Simulation summary

As$_{2}$BaPt$_{2}$Sr [P6$_{3}$/mmc, no. 194]; r2SCAN meta-GGA; magnetization M: 0.00 μB per atom
double perovskite Ba2ScTaO6 [Fm-3m]; HSE06 hybrid DFT; magnetization M: 0.00 μB per atom
NaFeO$_{2}$ (sodium ferrite) [I-42d, no. 122]; PBE+U; magnetization M: 0.00 μB per atom [experiment: NaFeO2 (R-3m): saturation moment per atom = 1.25 μB (in a saturating field, pulsed-field magnetization to 25 T)]
As$_{3}$RhRu$_{2}$Ti$_{3}$ [Amm2, no. 38]; r2SCAN meta-GGA; magnetization M: 0.00 μB per atom
SrMoO$_{3}$ (strontium molybdenum trioxide) [P-1, no. 2]; r2SCAN+U; magnetization M: 0.00 μB per atom
LiZnSb (lithium zinc antimonide) [P6$_{3}$mc, no. 186]; DFT (PBE); magnetization M: 0.00 μB per atom
CsMnCrF6 [P4122]; r2SCAN+U; magnetization M: 0.00 μB per atom
SbCl$_{5}$ (antimony(V) chloride) [C2/c, no. 15]; r2SCAN+D4; magnetization M: 0.00 μB per atom
LiTe$_{2}$Ti [P-3m1, no. 164]; DFT (PBE); magnetization M: 0.22 μB per atom
Ca$_{2}$CoO$_{6}$Ru [R-3, no. 148]; r2SCAN+rVV10; magnetization M: 0.30 μB per atom
Na3GaGeO5 [Pna21]; r2SCANh; magnetization M: 0.00 μB per atom
NaB$_{3}$O$_{5}$ (sodium triborate) [P2$_{1}$, no. 4]; DFT (PBE); magnetization M: 0.00 μB per atom
Au$_{4}$CaGa$_{4}$U [P4mm, no. 99]; DFT (PBE); magnetization M: 0.00 μB per atom
PbCrO(BO3) [Pnma]; r2SCAN+U; magnetization M: 0.00 μB per atom
Ba$_{2}$CuO$_{6}$Ta [Fm-3m, no. 225]; DFT (PBE); magnetization M: 0.00 μB per atom
Lu3B16 [Amm2]; r2SCAN meta-GGA; magnetization M: 0.00 μB per atom
C$_{2}$TaV$_{2}$ [P6$_{3}$/mmc, no. 194]; r2SCAN meta-GGA; magnetization M: 0.00 μB per atom
Ag$_{2}$NaTaTe$_{4}$ [P-42m, no. 111]; r2SCAN+rVV10; magnetization M: 0.00 μB per atom
AgCsSb [Cmcm, no. 63]; r2SCAN meta-GGA; magnetization M: 0.00 μB per atom
Cl$_{5}$Li$_{4}$Y [P6$_{3}$/mmc, no. 194]; r2SCAN meta-GGA; magnetization M: 0.00 μB per atom
Mg$_{2}$O$_{6}$WZn [R3, no. 146]; r2SCANh; magnetization M: 0.00 μB per atom
B$_{5}$Ca$_{2}$Ir$_{3}$Pt$_{6}$ [P3m1, no. 156]; r2SCAN meta-GGA; magnetization M: 0.00 μB per atom
HfW2C3 [P-3m1]; r2SCAN meta-GGA; magnetization M: 0.00 μB per atom
BiOF [P42/m]; HSE06 hybrid DFT; magnetization M: 0.00 μB per atom